Calculated properties

We ran GGA-PBEsol on monoclinic AgCu2Al3 in P2/m (remark: without LO-TO splitting) and found that its highest-frequency Γ mode without LO–TO splitting is 327 cm-1.
When a neutral Zr-site vacancy in cubic perovskite BaZrO3 (40-atom host supercell) is calculated with GGA-PBE (remark: doubtful: the moment doesn't fit the electron count, so bands are partly filled on this k-mesh), the computed largest spacing between adjacent energy levels near the Fermi level is 2.914 eV and the computed energy of the lowest unoccupied state relative to the highest occupied state is 0.000 eV. Experiment gives undoped BaZrO3 (cubic perovskite, Pm-3m) a band gap of 4.8 eV (powder, UV-visible spectroscopy).
When the orthorhombic HfSnO4(010) surface in Pnc2 (4.9 Å thin film) is calculated with vdW-DF-C09, the CBM depth below vacuum is 5.37 eV.
When monoclinic ordered BaZn0.5Cd0.5OSe in Pm is calculated with GGA-PBE (remark: doubtful), the length of lattice vector a is 7.211 Å.
When the orthorhombic FeCoNi2(110) surface in Pmmm (4.0 Å thin film) is calculated with PW91, the vacuum work function is 4.87 eV.
When ilmenite LiNbO3 is calculated with vdW-DF2, the c44 is 12.49 GPa, the Poisson's ratio (Hill) is 0.331, the longitudinal wave velocity of the polycrystalline aggregate is 5.399 km/s, the aggregate shear-wave velocity VS is 2.712 km/s and the Debye temperature derived from elastic moduli is 395.9 K. In the lab, LiNbO3 (R3c) shows a Poisson's ratio of 0.25, a transverse speed of sound of 3.57 km/s and a Debye temperature of 503 K (diffraction, niobium-rich crystal, X-ray Debye-Waller factor). In the lab, LiNbO3 (trigonal, R3c) shows a longitudinal speed of sound of 6.617 km/s (single crystal, 293 K, Hill average of single-crystal constants, adiabatic, resonance).
We ran SevenNet-0 (machine-learned potential) on the (110) surface of CoNiB in Fmmm (5.3 Å film) and found that its γ_surf is 2.29 J/m².
We ran PET-MAD-S 1.6 (machine-learned potential) on an In-for-Sn substitution in a sheet of ZrSnSe4 (1 in every 6 substituted) and found that its energy of substitution is 0.09 eV.
We ran DFT-LDA on the trigonal AuInTe2(11-20) surface in P3m1 (4.6 Å thin film) and found that its CBM depth below vacuum is 3.92 eV.
We ran GGA-PBE on rocksalt YP and found that its density of electronic states g(E) within roughly 0.4 eV on either side of the Fermi level is 0.119 states/eV per atom.
We ran GGA-PBE on the (010) surface of CoNiCuSn in P21/m (4.3 Å film) and found that its vacuum work function is 4.45 eV.
When orthorhombic TaTi3Si4 in Pmmm is calculated with GGA-PBEsol, the length of lattice vector a is 3.566 Å, the b lattice parameter is 4.302 Å and the cell length c is 7.548 Å.
When the tetragonal ordered Ge0.5Si0.5O2(100) surface in P-42_1m (6.5 Å thin film) is calculated with HSE06@PBE, the IP is 9.85 eV.
We ran GGA-PBEsol on a sheet of Hf2ZrTiS8 and found that its CBM depth below vacuum is 5.58 eV.
We ran GGA-PBE on a sheet of VNbS4 and found that its density of electronic states g(E) within roughly 0.4 eV on either side of the Fermi level is 0.548 states/eV per atom, its spin polarization around the Fermi energy is 31.71 % and its maximum atom-resolved spin moment is 1.037 Bohr magnetons.
When the rhombohedral ordered Sc0.75Al0.25N(11-20) surface in R-3m (7.8 Å thin film) is calculated with GGA-PBE, the CBM depth below vacuum is 3.10 eV.
We ran HSE on MgAgAs-type LuNiSb and found that its computed band gap is 0.39 eV.
We ran PBE+D3(BJ) on monoclinic HfNbS4 in P2/m and found that its density of electronic states g(E) within roughly 0.2 eV on either side of the Fermi level is 0.386 states/eV per atom.
We ran HSE on a sheet of In3Ga3S3TeSe2 (remark: doubtful) and found that its IP is 6.21 eV.
We ran PBE+D3(BJ) on monoclinic ordered HfSnSe1.5S2.5 in Cm and found that its volume is 23.4 Å³/atom.
We ran r²SCAN on the monoclinic B3Al2As5(100) surface in C2 (16.5 Å thin film) and found that its IP is 4.81 eV.
When trigonal KAlMo2O8 in P-3m1 is calculated with PET-OMat-S (machine-learned potential), the volume is 16.6 Å³/atom.
When a Pb-for-Lu substitution in hexagonal Lu2O3 (doped at 1 in 12, biaxially strained by -1.5% in the (0001) plane) is calculated with GGA-PBE (remark: doubtful), the net spin magnetisation per cell is 0.928 Bohr magnetons.
When a neutral Zr antisite on the Ti site in tetragonal ordered Zr0.5Ti0.5N in P4/mmm (biaxially strained by +1.5% in the (001) plane, supercell of 32 atoms, pure-element chemical potentials) is calculated with GGA-PBEsol, the defect formation energy is -0.41 eV.
We ran GGA-PBE on rhombohedral TiBiRu2O6 in R3 and found that its volume is 12.0 Å³/atom.
When NaTaO3 in R-3c is calculated with r²SCAN, the volume is 11.8 Å³/atom. In experiments on NaTaO3 (Pnma), the volume is 12.54 Å³/atom (diffraction).
When a neutral Mg vacancy in MgGeN2 in P3m1 (36-atom cell, from the pure elements) is calculated with PET-OMat-S+D3(BJ) (machine-learned potential), the defect formation energy is 6.39 eV.
We ran PET-MAD-S 1.6+D3(BJ) (machine-learned potential) on a neutral P-on-Ga antisite in GaP in R-3m (28-atom cell, Ga-rich) and found that its defect formation energy is 3.12 eV.
When monoclinic ScAl2In3N6 in P2/m is calculated with B3LYP, the computed band gap is 2.48 eV.
We ran rev-vdW-DF2 on ZrTiNb2N4 in C2/m and found that its density of electronic states g(E) within roughly 0.2 eV on either side of the Fermi level is 0.346 states/eV per atom.
We ran HSE on the (110) surface of YPtSb in F-43m (9.2 Å film) and found that its computed minimum direct energy gap is 0.224 eV. Experiment gives bulk YPtSb (F-43m) a band gap of 0.16 eV (high-temperature resistivity).
When the (10-10) surface of CrF3 in R-3c (4.3 Å film) is calculated with r²SCAN, the maximum atom-resolved spin moment is 2.394 Bohr magnetons.